Within LDA, BaGa₂As₂ (P2₁/c) is found to have a calculated energy gap of 1.13 eV.
Measurements on Ga0.5In0.5Sb (alloy, F-43m) at ambient pressure find a band gap of 0.34 eV. Within PBEsol, InGaSb2 (Pmmn) (at 2 GPa) is found to have a calculated energy gap of 0.00 eV.
In4PSb3 (P3m1) (+1.6% biaxial strain in the (0001) plane, other dimensions held) was studied in vdW-DF2, where its calculated energy gap equals 0.00 eV.
Within HSE06@PBE, Si2N2O (Cmc21) is found to have a calculated energy gap of 6.40 eV.
GeC₇ (P4̄3m) (-1% equibiaxial strain in (001)) was studied in PBEsol, where its calculated energy gap equals 2.15 eV.
Within HSE06@PBE, MgGa₂S₂Se₂ (C2) (+1.5% equibiaxial strain in (001)) is found to have a calculated energy gap of 3.19 eV.
Al3PAs2 (Imm2) (-0.5% uniaxial strain along [010]) was studied in HSE06@PBE, where its calculated energy gap equals 2.09 eV.
TiRu₂Ag (Fm3̄m) was studied in PBE, where its calculated energy gap equals 0.00 eV.
As measured, ZnIn2S4 (hexagonal layered, P63mc) has a band gap of 2.29 eV (powder, UV-Vis diffuse reflectance). Within PBEsol, ZnIn2S4 (I-4) is found to have a calculated energy gap of 1.52 eV.
Within HSE06@PBE, a free-standing 2D crystal of InCl is found to have a calculated energy gap of 3.52 eV.
TaNbCN (P4/mmm) (+2.4% equibiaxial strain in (100)) was studied in PBEsol, where its calculated energy gap equals 0.00 eV.
ZrVC₂ (P4/mmm) (using the ZrTaC₂ cell parameters) was studied in r2SCAN, where its calculated energy gap equals 0.00 eV.
Within PBE, a free-standing 2D crystal of PbSnO₂ (strained +0.8% along both in-plane axes) is found to have a calculated energy gap of 2.37 eV.
layered perovskite LiLaTiO₄ (-2.25% equibiaxial strain in (001)) was studied in PBE, where its calculated energy gap equals 2.23 eV.
A free-standing 2D crystal of Hf₄P₂Se₃SCl₂ was studied in PBEsol, where its calculated energy gap equals 0.23 eV.
Measurements on HfSe2 (P-3m1) find a band gap of 1.13 eV (n-type). CdI2-type HfSe₂ (+3% equibiaxial strain in (0001)) was studied in GW (G₀W₀@PBE), where its calculated energy gap equals 1.12 eV.
Within LDA, Ga₃AlP₄ (Amm2) (external pressure of 4.5 GPa) is found to have a calculated energy gap of 1.36 eV.
As measured, unstrained La2O3 (P-3m1) has a band gap of 6.0 eV. hexagonal La₂O₃ (+4.5% [11̄00]/[112̄0] shear strain) was studied in PBEsol, where its calculated energy gap equals 3.68 eV.
Within PBEsol, NbWV₂O₈ (Pmmm) is found to have a calculated energy gap of 0.00 eV.
Within HSE06, LaGdO₂S (P3m1) is found to have a calculated energy gap of 4.24 eV.
Within LAK, Sr₂TiSnO₆ (Fm3̄m) (external pressure of 4.5 GPa) is found to have a calculated energy gap of 3.74 eV.
Ga₃Al₂P₅ (R3m) was studied in PBE0, where its calculated energy gap equals 2.96 eV.
As measured, BaZr0.5Sn0.5O3 (alloy, Pm-3m) has a band gap of 4.2 eV (UV-vis diffuse reflectance at room temperature). Within LDA, Ba₂ZrSnO₆ (P4/mmm) is found to have a calculated energy gap of 1.83 eV.
Co₃Cu₂ (C2/m) (-0.8% equibiaxial strain in (100)) was studied in AM05, where its calculated energy gap equals 0.00 eV.